{"compound": "TiV2O3", "space_group": "P-3m1", "method": "r2SCAN", "maximum local magnetic moment [μB]": 2.03, "magnetisation μ0M [T]": 0.00}
{"compound": "calcium ferrate(IV) (CaFeO3)", "space_group": "Pnma", "method": "r2SCAN", "remark": "the magnetic order is undecided", "maximum local magnetic moment [μB]": 3.43, "magnetisation μ0M [T]": 0.00, "modulus of the electron spin polarization P(EF) [%]": 0.00, "energy change from FM to the most stable non-FM ordering [meV per magnetic atom]": -2, "expt.": "ordered moment 3.5 μB (for Fe, the larger of two Fe moments, in a spiral model, at 15 K, by neutron diffraction, on a powder)"}
{"compound": "Fe5Ge2Te2", "space_group": "P-3m1", "method": "r2SCAN", "remark": "the magnetic order is undecided", "maximum local magnetic moment [μB]": 2.87, "magnetisation μ0M [T]": 0.84, "modulus of the electron spin polarization P(EF) [%]": 14, "energy change from FM to the most stable non-FM ordering [meV per magnetic atom]": 0.9}
{"compound": "LaPrFeN2", "space_group": "Pnma", "method": "r2SCAN", "remark": "4f moments left out", "maximum local magnetic moment [μB]": 2.39, "magnetisation μ0M [T]": 0.32, "modulus of the electron spin polarization P(EF) [%]": 29, "energy change from FM to the most stable non-FM ordering [meV per magnetic atom]": 5}